Calculated properties

M06-SX predicts that Cd3Zn2Se2Te3 in R3m has a computed band gap of 1.24 eV.
DFT-PBEsol predicts that Tl2H2I3Br in Fmm2 has a computed band gap of 1.67 eV.
hybrid DFT (HSE06) predicts that cubic mercury(II) telluride in F-43m (biaxially strained by +1.5% in the (110) plane) has a computed band gap of 0.00 eV. When unstrained HgTe (zincblende, F-43m) is measured, the band gap is 0.0 eV (298 K, zero-gap, direct).
r2SCAN0 gives Al4As3Sb in P-4m2 a computed band gap of 2.50 eV.
optB88-vdW predicts that Ti2CoAl3 in R-3m (at 8 GPa) has a computed band gap of 0.00 eV.
OFR2 gives PdIr2Si2 in P-3m1 a computed band gap of 0.00 eV.
hybrid DFT (HSE06) gives SnPtS2Se2 in P-6m2 a computed band gap of 0.00 eV.
hybrid DFT (HSE06) gives NbSi3CGe3 in R3m a computed band gap of 0.00 eV.
DSH gives Rb2MgZnF6 in Fm-3m a computed band gap of 11.92 eV.
HISS predicts that Ba3SrTa2O9 in P-3m1 (under biaxial strain of +2.4% in the (10-10) plane, other dimensions fixed) has a computed band gap of 5.77 eV.
hybrid DFT (HSE06) predicts that Al3Ga2PAs4 in Imm2 (at 1 GPa) has a computed band gap of 2.03 eV.
hybrid DFT (HSE06) predicts that zinc-blende gallium monoarsenide in F-43m has a computed band gap of 1.39 eV. Experimentally, GaAs (F-43m) has a band gap of 1.42 eV (300 K).
DD-r2SCANH gives InCdBiBr2Cl4 in C2 a computed band gap of 4.82 eV.
DFT (LDA) gives CsCuS in P63/mmc a computed band gap of 0.34 eV.
hybrid DFT (HSE06) predicts that CdZn3O4 in P-4m2 (+1% strain along the [001] axis, no transverse cell relaxation) has a computed band gap of 1.80 eV. Measurements on CdZn3O4 (alloy, P63mc) find a band gap of 2.46 eV (film, near-band-edge luminescence).
DFT (LDA) predicts that LaOsH6 in R-3m (on the lattice of ThOsH6) has a computed band gap of 0.00 eV.